Computed values

Compound & Symmetry & Theory & Result & measured \\
\hline
Sc3CdO & Pm-3m & r2SCAN & volume 17.3 Å³ per atom & - \\
KTa2S4 & Pm & r2SCAN+rVV10 & formation energy -1.30 eV per atom & - \\
CsBi2CuS4 & Cmcm & HSE06 & theoretical band gap 1.17 eV & - \\
CsScS2 & P63/mmc & r2SCAN+rVV10 & magnetic moment 0.00 μB per atom & - \\
Ti3InN & Pm-3m & PBEsol & magnetic moment 0.00 μB per atom & - \\
Y5Rh3 & P63/mcm & r2SCAN, from the Fermi surface & mean plasma frequency 2.36 eV & - \\
In3IBr2 & Cmcm & r2SCAN+rVV10 & volume 32.8 Å³ per atom & - \\
Cu5Zn4Ga & P4/mmm & r2SCAN & density 8.57 g/cm³; energy above competing phases 28 meV/atom; cohesive energy 2.91 eV/atom; states at Fermi level 0.23 per eV per atom & - \\
Tl2I3O3 & Cm & r2SCAN+rVV10 & volume 26.7 Å³ per atom & - \\
TlSbO3 & Fd-3m & r2SCAN & volume 14.9 Å³ per atom & TlSbO3 (P6322): volume = 17.40 Å³/atom (diffraction) \\
vacancy-ordered double perovskite rubidium hexabromoplatinate & - & r2SCAN+rVV10 & hole mass in the heaviest direction 1.44 mₑ; holes' distance to the next band at their edge 0.00 eV; electrons' least distance to the next band, among the states near their edge 1.08 eV; holes' least distance to the next band, among the states near their edge 0.00 eV; greatest mass of either carrier in any direction 1.44 mₑ; greater of the two carriers' density-of-states masses 5.67 mₑ & - \\
CuTlIn & F-43m & PBEsol & magnetic moment 0.00 μB per atom & - \\